First-principles data

When Th3Si2 [No. 127] is calculated with DFT (LDA), the volume per atom is 24.3 A^3/atom. Experimentally, it has a volume of 25.50 Å³/atom (diffraction).

When chalcopyrite ZnSnAs2 is calculated with DFT-PBEsol, the volume per atom is 25.0 A^3/atom. When ZnSnAs2 (I-42d) is measured, the volume is 25.04 Å³/atom (diffraction).

When spinel Co3S4 is calculated with optB86b-vdW, the volume per atom is 14.1 A^3/atom. Experimentally, it has a volume of 14.84 Å³/atom (diffraction).

We ran DFT (r2SCAN) on Heusler Fe2VSn and found that its formation enthalpy is 0.04 eV atom⁻¹.

We ran MS2 on Zr2Ag [No. 139] and found that its volume per atom is 21.0 A^3/atom. Experimentally, Zr2Ag (I4/mmm) has a volume of 21.08 Å³/atom (diffraction).

When Sc5Ga3 [No. 193] is calculated with rev-vdW-DF2, the net magnetic moment μ is 0.00 μB per atom.

When PbSiO3 [No. 13] is calculated with PET-OMATPES (a learned potential that was trained on r²SCAN), at its own relaxed structure and not DFT's, the volume per atom is 14.9 A^3/atom. As measured, it has a volume of 14.93 Å³/atom (diffraction).

When wurtzite CdS [No. 186] is calculated with r²SCANh, the highest zone-centre mode frequency (LO/TO splitting included) is 300 cm⁻¹. In experiments on CdS (P63mc), the zone-centre LO phonon is 38 meV (approximate value).

We ran r²SCAN+U on GdMnO3 [No. 62] and found that its longitudinal wave velocity v_l is 5.98 km/s, its v_T is 3.19 km/s and its Debye temperature is 465 K. In the lab, it shows a Debye temperature of 474 K (calorimetric, approximate, from low-temperature specific heat).

We ran vdW-DF-cx on portlandite (Ca(OH)2) and found that its a-axis length is 3.574 angstrom and its c-axis length is 4.798 angstrom. When Ca(OH)2 (P-3m1) is measured, a = 3.584, c = 4.896 Å (CdI2 type).

We ran r²SCAN+D4 on alpha-Na2B4O7 [No. 2] and found that its formation enthalpy is -2.54 eV atom⁻¹. Measurements on Na2B4O7 (P-1) find a formation enthalpy of -777.7 kcal/mol (298 K, crystalline).

We ran hybrid DFT (HSE06) on Ba3Gd2P4S16 [No. 60] (at the r2SCAN geometry) and found that its theoretical bandgap energy is 3.40 eV.

When FeAl [Pm-3m] is calculated with PBE+D3, the a-axis length is 2.844 angstrom. Experiment gives it a = 2.917 Å (B2, powder, before milling, long-range order parameter 0.885, XRD full-pattern fitting).

When antifluorite Mg2Sn [Fm-3m] is calculated with HSEsol, the formation enthalpy is -0.26 eV atom⁻¹. Experimentally, Mg2Sn (Fm-3m) has a formation enthalpy of -76.57 kJ/mol (antifluorite, 300 K).

When La2MgTiO6 [P21/c] is calculated with hybrid DFT (HSE06), the theoretical bandgap energy is 5.01 eV.

When HgCl2 [Pnma] (on the r2SCAN+rVV10 structure) is calculated with r²SCAN+rVV10 with independent particles and HSE06's gap, where absorption reaches 1 per μm, the theoretical optical band gap energy is 4.57 eV. When it is measured, the band gap is 4.4 eV.

When monoclinic TlGaSe2 (lattice parameters and atomic positions from r2SCAN+rVV10) is calculated with G0W0@HSE06, the theoretical lowest direct bandgap is 2.53 eV.

When tetragonal Zn3P2 (at the r2SCAN geometry) is calculated with G0W0@HSE06, the theoretical bandgap energy is 1.42 eV. When Zn3P2 (P42/nmc) is measured, the band gap is 1.5 eV (tetragonal, direct).

When Cr2O3 [R-3c] is calculated with hybrid DFT (HSE06), the total (electronic + ionic) dielectric constant is 10.3. Experimentally, it has a static permittivity of 11.8.

When alpha-MnSO4 is calculated with revPBE, the formation enthalpy is -1.29 eV atom⁻¹. As measured, it has a formation enthalpy of -1065.3 kJ/mol (298 K).

When NaCl-type CaSe is calculated with revPBE+D3 (remark: without LO-TO splitting), the highest Γ-point phonon frequency is 192 cm⁻¹. Experiment gives it a highest zone-centre phonon of 168 cm⁻¹ (single crystal, infrared reflection).

We ran DFT-PBEsol on layered perovskite Sr2RuO4 [I4/mmm] and found that its formation enthalpy is -2.19 eV atom⁻¹.

We ran revPBE, Reuss's bound, as under hydrostatic pressure on KAl3(SO4)2(OH)6 [R-3m] and found that its compression modulus is 27 GPa.

We ran rev-vdW-DF2 on chalcopyrite CuAlS2 and found that its compression modulus is 84 GPa. Measurements on it find a bulk modulus of 94 GPa (chalcopyrite).